DFT results

L12 ScGa3 (space group Pm-3m); DFT (LDA); cell volume per atom 16 Å³ per atom [lab value: volume = 17.17 Å³/atom (diffraction)]
ZrTi2Nb2N5 (space group Imm2); DFT (LDA); electronic DOS in a window of about ±0.2 eV centered on the Fermi energy 0.451 states/eV per atom